First-principles data

crystal  space group  case  theory  result  measured
FeP2O7  P21  -  r²SCAN+U  mass density 2.81 g/cc; ΔE vs. competing phases 96 meV/atom  -
Zr3CsF13  P63mc  -  r²SCAN  volume per atom 15.4 Å3/atom  -
Cu2Li2O3  C2/c  -  r²SCAN  volume per atom 9.9 Å3/atom  -
Fe17Rb13O32  C2  -  r²SCAN+U  maximum atomic magnetic moment μ_max 3.88 μB; magnetization 0.06 T; FM stabilisation energy against the most favourable competing order -334 meV per magnetic atom  -
NO2 (1 0 1)  P-1  -  r²SCAN+rVV10  surface energy per unit area 0.16 J/m²  -
ZnBe3Mn12Nb8 (1 0 -1)  P2/m  ISPIN = 1  GGA-PBEsol  surface energy per unit area 3.16 J/m²  -
In2HgGeAs4  I-42m  -  r²SCAN  net spin moment 0.00 μB per atom  -
V2HfO5  P21/c  -  r²SCAN+U+rVV10  formation energy from the elements -3.01 eV per atom  -
InHg6AgSi4O4F24  P1  -  r²SCAN  formation energy from the elements -2.38 eV per atom  -
TaGaPtTe5  Cm  -  r²SCAN+rVV10  calculated bandgap 0.00 eV  -
ordered Mg0.8Cd0.2S  I-4m2  -  r²SCAN  volume per atom 23.2 Å3/atom  -
Fe14CoGaGe4  I-4  -  r²SCAN  net spin moment 1.84 μB per atom  -
Al2CoS4  I-42m  -  r²SCAN+rVV10  net spin moment 0.00 μB per atom  -
MnRhO2(SeO3)  P21/c  -  r²SCAN+U+rVV10  mass density 5.74 g/cc; ΔE vs. competing phases 25 meV/atom; density of states at the Fermi energy 0.21 per eV per atom  -
Ti4Mn4N  P4/mmm  -  r²SCAN  modulus of elasticity in shear 69 GPa; Young's modulus 170 GPa  -
Sn5Mn8Ti7  I-4m2  -  r²SCAN+DMFT at 600 K with a fixed double counting, paramagnetic  charge gap of the paramagnetic DMFT solution 0.0 eV; DMFT instantaneous local magnetic moment 2.74 μB  -
Ir3ScB  Pm-3m  -  r²SCAN  volume per atom 14.0 Å3/atom  volume = 12.79 Å³/atom (diffraction)
PtIn2Se5  C2/m  -  r²SCAN+rVV10  volume per atom 25.0 Å3/atom  -
ordered Cs0.5Li0.5F  I4/mcm  -  HSE  calculated bandgap 7.07 eV  -
Y2PtSe5  P-3  -  r²SCAN+rVV10  formation energy from the elements -1.46 eV per atom  -
FeGeTe  C2/m  -  LDA, by the generalised Bloch theorem  generalized Bloch theorem (GBT) stabilization energy of a spin spiral with respect to the lowest-energy collinear configuration 6.3 meV per magnetic atom  -
AgTlF4  R-3m  -  a fit to the RPA's screening (on r²SCAN's bands)  range-separation parameter of the model dielectric function 1.33 Å⁻¹  -
Nb4B  Pmc21  -  r²SCAN  volume per atom 15.4 Å3/atom  -
PO2  Pmn21  -  r²SCAN+rVV10  formation energy from the elements -1.95 eV per atom  -
Sr2MnOS3  P1  -  r²SCAN  volume per atom 22.0 Å3/atom  -
Sc2Te2Se  Cmc21  -  r²SCAN+rVV10  mass density 5.05 g/cc; cohesive energy 4.82 eV per atom  -
Cu2K3Cl9  C2/c  -  r²SCAN  volume per atom 25.2 Å3/atom  -
Ti2SiN4  Cmmm  -  r²SCAN  formation energy from the elements -1.47 eV per atom  -
NiSe  P21/c  -  r²SCAN  formation energy from the elements -0.32 eV per atom  NiSe (phase not stated): formation enthalpy = -74.9 kJ/mol, or -0.388 eV/atom (298 K)
Li4O  P4/nmm  -  r²SCAN  volume per atom 13.1 Å3/atom  -
In2NiGeO6  Pc  -  r²SCAN+U  formation energy from the elements -1.76 eV per atom  -
Ni5Sc3La2  P21/m  -  r²SCAN  net spin moment 0.00 μB per atom  -